DFT results

Crystal  Symmetry  System  Theory  Theoretical lowest direct band-gap energy E_dir [eV]  measured
B3 AlP  -  -3% (110) biaxial strain  GW (G0W0@PBE)  3.929  unstrained AlP (F-43m): smallest direct gap 3.6 eV (298 K, at zone centre)
Pd1 Pt1 S2 Se2  -  free-standing 2D crystal, uniaxial ε = +1.5% along the shortest lattice translation  HSE06@PBE  2.321  -
S1 Zn1  P6₃mc  +1.6% (0001) biaxial strain  HSE06@PBE  3.204  unstrained S1 Zn1 (sphalerite, F-43m): band gap 3.6 eV
cristobalite-like BPO₄  -  +1.6% biaxial (001) strain at constant perpendicular cell length  PBEsol  7.306  -
Al1 Sb1  -  -  PBEsol0  2.629  smallest direct gap 2.27 eV (300 K)
ferroelectric NaNO₂  -  uniaxial strain ∥ [001]: -1.6%  GLLB-SC  4.697  unstrained NaNO2 (Imm2): optical gap 3.14 eV (293.15 K, optical absorption edge)
Al2 Ga1 N3  P3m1  -  GW (G0W0@PBE)  4.194  Al2 Ga1 N3 (alloy, P63mc): band gap 4.87 eV (film, optical transmittance and reflectance)
Al3 As3 In2 P2  R3m  -  HSE03  1.559  -
Ba2 C1 Li2 S1  P-6m2  -  WC  0.538  -
Ba1 O6 Sr1 Ti2  Amm2  -  PBE  2.466  Ba1 O6 Sr1 Ti2 (alloy, Pm-3m): smallest direct gap 3.96 eV (film, optical transmittance)
In2 S1 Se1  P-3m1  -  PBE+D4  0.494  -
Ga1 N2 O1 P1  Cm  -3% (001) biaxial strain  HSE06@PBE  5.883  -
Ba1 Hf2 O6 Pb1  Amm2  -  PBE0  5.916  -
Al3 B2 Ga1 P6  Cm  -1.5% (100) biaxial strain  PBE  0.669  -
O3 Pb1 Ti1  Amm2  +0.75% (001) biaxial strain  PBEsol  2.465  -
Hf1 O4 Si1  I4₁md  -  PBE  3.396  -
Ba2 O6 Pb1 Zr1  Fm-3m  +1.5% biaxial (111) strain at constant perpendicular cell length  PBE0@PBE  4.362  -
Bi1 F6 Na1  Fm-3m  -  HSE06  4.969  -
Al1 As1  -  in the AlP lattice  GW (G0W0@LDA)  3.587  unstrained Al1 As1 (zincblende, F-43m): smallest direct gap 3.02 eV (300 K)
Al3 Ga1 S6  R3  uniaxial strain ∥ [0001]: +2.25%  PBEsol  1.950  -
FeSeS  Pmn21  -2.4% biaxial strain in the (100) plane  HSE06  2.408  -
Hf1 O2  P4₂/nmc  -  r2SCAN  5.335  Hf1 O2 (phase not stated): smallest direct gap 5.9 eV
MgCdZn2Se4  Cm  -  PW91  1.268  -
CsCl-type RbI  -  -  r2SCANh  5.123  RbI (NaCl structure, Fm-3m): band gap 6.15 eV